Calculated properties

Measurements on Ni (fcc, Fm-3m) find a saturation moment per atom of 0.61 μB. At the vdW-DF-cx level, hcp nickel shows a magnetic moment of 0.64 μB/atom. At the vdW-DF level, a sheet of 3R-WS2 in R3m (4 layers) (remark: doubtful) shows an electron affinity of 4.19 eV. At the PBEsol level, Mg2Cd2S2TeSe in Pm shows a mean distance from Cd to its 4 nearest neighbours of 2.630 Å and a mean distance from Mg to its 4 nearest neighbours of 2.565 Å. According to LDA, a (110) thin film of strontium telluride (about 9 Å thick) has a calculated band gap of 1.98 eV. At the LDA level, ordered MgSe0.25Te0.75(010) surface in Cm (11.3 Å film) shows an ionization potential of 6.02 eV. According to PBEsol, Pt4Bi5P3 in R3 has a density of states within about 0.4 eV of the Fermi level of 0.303 states/eV per atom and an energy of mixing from PtP2 and PtBi2 in the Pa-3 structure of 151.9 meV/atom. According to PBEsol, Cs2TeBr3Cl3 in Fmm2 has an electron effective mass of 0.49 m_e. In the lab, Cs2TiCl6 (Fm-3m) shows an optical gap of 2.54 eV (film, optical absorption onset). According to LDA, Br substituting for Cl in Cs2TiCl6 in Fm-3m (1 in 24) has a calculated widest gap near the Fermi level of 1.890 eV and a calculated gap between filled and empty levels of 1.890 eV. At the PBE+D3(BJ) level, a neutral tellurium-site vacancy (V_Te) in ordered MoSe1.5Te0.5 in P3m1 (24-atom cell) shows a mean outward shift of the defect site's first shell of neighbours of -0.077 Å and a largest shift of a host atom of 0.101 Å. At the PBEsol+D3(BJ) level, Ga3NAs2(11-20) surface in P3m1 (7.5 Å film) (remark: doubtful: it includes the strain energy of another functional's geometry) shows a surface energy of 0.63 J/m2. According to LAK, an indium atom occupying a copper lattice site (In_Cu) (7-fold site) in Cu3Se2 in Cm (1 in 18) has a density of states within about 0.4 eV of the Fermi level of 0.504 states/eV per atom. At the PET-OMat-S (machine-learned potential) level, Rb2PdC2(11-20) surface in P-3m1 (10.9 Å film) shows a surface energy of 0.26 J/m2.